First-principles data

| formula | symmetry | system | theory | remark | result | observed |
|---|---|---|---|---|---|---|
| Co<sub>4</sub>Ga<sub>3</sub>Ge (11-20) surface | R-3m, #166 | - | PET-MAD | - | non-dissociative CH<sub>4</sub> adsorption energy for structures optimised and evaluated with a machine-learning interatomic potential -0.13 eV | - |
| BaRhO3 | C2/m | - | r²SCAN | - | average volume per atom 14.0 Å³ per atom | BaRhO3 (P63/mmc): volume = 13.78 Å³/atom (diffraction) |
| MgTaO4 | P-1 | - | G0W0 from r²SCAN | - | calculated G0W0 band gap 5.60 eV | - |
| Bi<sub>12</sub>O<sub>20</sub>Sn | I23, #197 | - | r²SCAN for the defects, against the other code's G0W0 band edges | - | p-type pinning energy E<sub>pin</sub>(p) − E<sub>VBM</sub>(G₀W₀) 1.82 eV | - |
| BaSiO3 | P212121 | (001) surface | r²SCAN | - | electron affinity χ from a semilocal functional 0.18 eV; ionisation potential from a semi-local functional 5.51 eV | - |
| Nb3Al | Cmcm | (001) surface | r²SCAN | - | work function Φ 4.71 eV | - |
| BaBS3 | P21/c | (11-2) surface | r²SCAN+rVV10 | - | surface energy 0.52 J m-2 | - |
| ScAlCO | R-3m | - | DD-r²SCANH | - | calculated band gap 1.32 eV | - |
| CaPd3Si2 | C2/m | - | r²SCAN | - | density 6.85 g/cm³; energy of cohesion 4.74 eV/atom; density of states at the Fermi level 0.395 per eV per atom | - |
| O<sub>4</sub>SnZn<sub>2</sub> | Pbam, #55 | - | r²SCAN+rVV10 | - | average volume per atom 11.4 Å³ per atom | - |
| Ba<sub>7</sub>Mo<sub>4</sub>O<sub>19</sub> | C2/m, #12 | - | r²SCAN | - | shear modulus G 38 GPa; E 100 GPa | - |
| In<sub>20</sub>La<sub>11</sub>O<sub>48</sub>Y | F222, #22 | - | HSE | - | net spin moment 0.00 μ_B/atom | - |
| As<sub>2</sub>STe<sub>2</sub> | P2<sub>1</sub>/c, #14 | neutral vacant sulfur site (Va<sub>S</sub>), under sulfur-rich conditions | r²SCAN+rVV10 | - | formation enthalpy 1.54 eV | - |
| Ga<sub>2</sub>Mn<sub>3</sub>O<sub>8</sub> | C2/m, #12 | - | r²SCAN+U | - | maximum local magnetic moment 3.29 μB; magnetization 0.00 T; energy advantage of parallel spin alignment over the best alternative arrangement -17 meV per magnetic atom | - |
| Ag<sub>16</sub>CuHg<sub>7</sub>O<sub>32</sub>Si<sub>8</sub> | P2, #3 | - | r²SCAN | - | formation energy -1.24 eV/atom | - |
| B<sub>4</sub>HoMo | Pbam, #55 | - | r²SCAN+rVV10 | - | average volume per atom 10.4 Å³ per atom | - |
| Cd<sub>2</sub>MgSSe<sub>2</sub> | Cc, #9 | - | r²SCAN | - | density 4.54 g/cm³; formation energy with respect to competing phases 44 meV/atom; energy of cohesion 3.00 eV/atom | - |
| GaN<sub>2</sub>Zr<sub>4</sub> (023) surface | Cmcm, #63 | - | r²SCAN | - | work function Φ 3.38 eV | - |
| NTiZr<sub>2</sub> | Immm, #71 | - | r²SCAN | - | crystal elongation from the Wulff construction 1.04; flatness of the crystal's equilibrium form 1.12; fractional area of the dominant set of symmetry-equivalent faces on the Wulff polyhedron 41.5 %; ⟨γ⟩_Wulff 1.95 J m-2; 5 nm particle formation energy -0.767 eV/atom; equilibrium morphology sphericity 0.91 | - |
| Cd15CrSi16N32 | P1 | - | r²SCAN | - | average volume per atom 11.8 Å³ per atom | - |
| Fe<sub>3</sub>Ni<sub>12</sub>W | P4/mmm, #123 | - | r²SCAN | - | bulk elastic modulus 225 GPa | - |
| Cu<sub>2</sub>NbNi<sub>5</sub> | I4/mmm, #139 | - | r²SCAN | - | formation energy -0.11 eV/atom | - |
| Nb<sub>2</sub>Te<sub>6</sub>Zr | C2/m, #12 | spin-restricted | r²SCAN+D4 | - | formation energy -0.68 eV/atom | - |
| La<sub>6</sub>O<sub>12</sub>W | R-3, #148 | silver interstitial defect (Ag<sub>i</sub>) | the study of a defect (r²SCAN, against HSE06's band edges, with one trapped carrier's self-interaction removed) | - | defect formation enthalpy at mid-gap E<sub>F</sub> under the growth conditions most favourable to the defect 2.09 eV; midgap interstitial formation energy E<sub>form</sub> relative to the elemental phase 2.09 eV | - |
| CoLu<sub>2</sub>Ru<sub>3</sub> (01-15) surface | R-3m, #166 | - | r²SCAN | - | surface energy 2.17 J m-2 | - |
| O<sub>3</sub>SrZn<sub>2</sub> | Immm, #71 | hydrogen interstitial defect (H<sub>i</sub>) | the study of a defect (r²SCAN, against HSE06's band edges) | - | defect formation enthalpy at mid-gap E<sub>F</sub> under the growth conditions most favourable to the defect 0.33 eV | - |
| N<sub>3</sub>Sc<sub>2</sub>Y | P-3m1, #164 | zinc interstitial defect (Zn<sub>i</sub>) | a hydrogen-like model (on r²SCAN's band mass) | a hydrogen-like estimate | donor ionisation energy (E<sub>C</sub> − E<sub>D</sub>) 0.00 eV; deepest defect level measured from the nearest band edge 0.00 eV | - |
| CuAu-ordered CuAlSe2 | P-4m2 | - | r²SCAN | - | net spin moment 0.00 μ_B/atom | - |
| corundum-type In2O3 | R-3c | - | derived from a search for surface states (r²SCAN) | may differ on a face or cut of like energy | surface band gap as a percentage of the bulk gap at the semi-local level 80 % | - |
| FeGa<sub>2</sub>Zr<sub>6</sub> (21-30) surface | P-62m, #189 | - | r²SCAN | - | surface energy 1.75 J m-2 | - |
| ordered LiTa<sub>0.75</sub>Nb<sub>0.25</sub>O<sub>3</sub> | R3, #146 | germanium substituting for niobium (Ge<sub>Nb</sub>) | the study of a defect in DD-RSH-CAM (with r²SCAN's lattice and size correction) | - | donor level below the CBM (DD-RSH-CAM) 4.35 eV; E<sub>A</sub> − E<sub>VBM</sub> of the defect (DD-RSH-CAM) 2.21 eV; DD-RSH-CAM depth of the defect's deepest level from the nearer band edge 2.21 eV | - |
| K3AlSe3 | P21/c | - | HSE | - | calculated lowest direct bandgap 3.58 eV; bandgap calculated with spin–orbit coupling (SOC) 3.39 eV | - |